Computed values

Q: What does HSE06 give for the Ti-Cu-Ga-Al compound TiCuGaAl (space group #47)?
A: The B0 is 124 GPa.

Task: estimate the evGW0@r2SCAN result for β-cristobalite SiO₂ (space group #122) (sheared by +3% between the [110] and [001] axes).
Answer: theoretical minimum vertical band gap 9.440 eV
As measured, unstrained SiO2 (P42/mnm) has an optical gap of 8.75 eV (single crystal, 290 K, optical absorption threshold).

Task: estimate the HSE06 result for Cu2CdZrS2Se2 (space group Fmm2).
Answer: heat of formation -0.8 eV/atom

Task: estimate the BLYP result for the Nb-Pt-Al compound Nb₂PtAl₃ (space group #156).
Answer: N(E) within ~0.2 eV of EF 0.782 states/eV per atom